Compound & Symmetry & Case & expt. & Functional & Remark & Result \\
\hline
WSSe & R3m & 2D sheet, 4 layers thick & - & PBEsol & doubtful & electron affinity 5.62 eV \\
ScBiAl$_2$O$_6$ & R3 & germanium incorporated on the bismuth sublattice ($\mathrm{Ge_{Bi}}$), 1/4 substitution & - & PBE & - & theoretical widest gap near the Fermi level 1.832 eV; theoretical gap between filled and empty levels 0.305 eV \\
Cd3MgZn2O6 & P31m & (10-10) surface, 15.2 Å film & - & LDA & - & electron affinity 5.01 eV \\
bulk Janus 3R-MoSSe & - & - & - & HSE06@PBE & - & theoretical smallest direct gap 2.171 eV \\
PbFCl-type BaHCl & - & (100) slab, film 6.6 angstroms in thickness & - & PBE+D3 & - & ionization potential 4.58 eV \\
Sr$_2$Pb$_2$O$_3$S & Fmm2 & neutral sulfur monovacancy ($\mathrm{V_{S}}$), 32 atoms/cell & - & rev-vdW-DF2 & - & theoretical widest gap near the Fermi level 0.353 eV; theoretical gap between filled and empty levels 0.000 eV \\
Ga4P2AsSb & R3m & Sn substituting for Sb, 1 in 4 & - & PBE & - & lattice constant a 4.039 Å; lattice constant c 40.22 Å; mean distance from the doped site to its 4 nearest neighbours 2.597 Å; change in volume per atom -0.314 % \\
WS$_2$ & P6$_3$/mmc & 2D sheet, 2 layers thick & WS2 (R3m): ionisation energy 5.74 eV (film, 1 layer) & PBE & - & ionization potential 5.12 eV \\